Simulation summary

Crystal & Symmetry & System & experiment & Functional & Theoretical direct band gap [eV] \\
\hline
LaVO4 & I41/a & (001) surface, 8.9 Å thick layer & - & HSE & 4.571 \\
BiNbO4 & Cmc21 & - & BiNbO4 (P-1): band gap 3.36 eV (powder, diffuse reflectance) & sX-LDA & 3.715 \\
Cd4ZnS4Se & R3m & - & - & HSE & 2.080 \\
LiAuS2 & C2/m & (100) surface, 13.4 Å thick layer & - & HSE & 2.013 \\
Cs2SnBr4I2 & I4/mmm & - & Cs2SnBr4I2 (alloy, Fm-3m): band gap 1.63 eV (film, from diffuse reflectance spectra) & HSE & 1.941 \\
stishovite (SiO2) & P42/mnm & (100) surface, 8.4 Å film & bulk SiO2 (P42/mnm): optical gap 8.75 eV (single crystal, 290 K, optical absorption threshold) & HSE06@PBE & 6.742 \\
AgCrO3F & C2/m & - & - & HSEsol & 3.259 \\
SrGeN2 & P21/c & - & - & DFT-LDA & 2.710 \\